First-principles data

Measurements on Ag3PS4 (Pmn21) find a band gap of 2.43 eV (powder, diffuse reflectance). r2SCAN meta-GGA gives silver tetrathiophosphate (I-42m) a calculated smallest direct gap of 1.730 eV.
DFT (PBEsol) gives silver tetrathioarsenate (Pmn2_1) (biaxially strained by +2% in the (100) plane) a calculated smallest direct gap of 0.239 eV.
r2SCAN+D3(BJ) predicts that C4Cl3CoO4Ge (R3) (on the lattice of C4Cl3CoO4Si) has a calculated smallest direct gap of 3.359 eV.
HSE06 hybrid DFT gives Ba2GeTe3 (P-3m1) a calculated smallest direct gap of 1.950 eV, a shear modulus (Hill average) of 20.41 GPa, a Young's modulus (Hill average) of 51.51 GPa, an elastic constant C11 of 61.97 GPa, an elastic constant C12 of 19.03 GPa and an elastic constant C13 of 27.26 GPa.
As measured, CsBiS2 (β, CsSbS2 type, P21/c) has a band gap of 1.43 eV. evGW0@PBEsol gives CsBiS2 (R3m) a calculated smallest direct gap of 2.312 eV.
r2SCAN0+SOC predicts that In3Al5As3Sb5 (R3m) (on the lattice of Ga3Al5As3Sb5) has a calculated smallest direct gap of 1.243 eV.
GW (G0W0@HSE06) predicts that Cs4NaLiB2P4 (Cm) has a calculated smallest direct gap of 3.462 eV and a median energy of the optical transitions of 6.155 eV.
r2SCAN0 gives Mg2ZnO3 (P2_1/m) a calculated smallest direct gap of 5.605 eV.